Calculated properties

## InGaTe$_2$ in R3m
PBEsol+D3 results
volume: 31 Å³ per atom

## Si7C in Cm
MACE-MPA-0 (machine-learned potential) results
volume: 18 Å³ per atom

## Fe$_6$CoPt in P4/mmm, uniaxial [110] strain of -3.6%
SevenNet-l3i5 (machine-learned potential) results
volume: 12 Å³ per atom

## Sr2TiSnO6 in P4/mmm, at 3 GPa
PET-OMAD-S (machine-learned potential) results
volume: 12 Å³ per atom

## stephanite (Ag$_5$SbS$_4$), under biaxial strain of -2% in the (010) plane
GGA-PBEsol results
volume: 20 Å³ per atom
lab value: unstrained Ag5SbS4 (Cmc21): volume = 20.87 Å³/atom (diffraction)

## orthorhombic KNbO$_3$, under biaxial strain of -2.25% in the (100) plane
PET-OMat-S (machine-learned potential) results
volume: 13 Å³ per atom
lab value: unstrained KNbO3 (Amm2): volume = 12.94 Å³/atom (diffraction)

## fluorite-type SiO$_2$ in Fm-3m
r²SCAN results
volume: 8 Å³ per atom
lab value: SiO2 (P3121): volume = 12.58 Å³/atom (diffraction)

## NbN in Fm-3m
RPBE results
volume: 11 Å³ per atom
lab value: volume = 10.57 Å³/atom (diffraction)

## Al$_3$Ni$_2$ in P4/mmm
SevenNet-0 (machine-learned potential) results
volume: 13 Å³ per atom

## Ta$_2$O$_5$ in Pmmn, under biaxial strain of +1.5% in the (001) plane
GGA-PBEsol results
volume: 14 Å³ per atom
lab value: unstrained Ta2O5 (Pmmm): volume = 12.73 Å³/atom (diffraction)

## VWO4 in I-4m2
vdW-DF-C09 results
volume: 10 Å³ per atom

## MnCoB$_2$ in P2$_1$/m
SevenNet-l3i5 (machine-learned potential) results
volume: 8 Å³ per atom

## HfZr$_2$TiO$_8$ in C222
PET-OMat-S (machine-learned potential) results
volume: 14 Å³ per atom

## InAl2N3 in Cc
GGA-PBEsol results
volume: 12 Å³ per atom

## PbHfSi$_3$O$_9$ in P-6c2
r²SCAN results
volume: 14 Å³ per atom

## V2S5 in Pbam, at 10 GPa
GGA-PBEsol results
volume: 16 Å³ per atom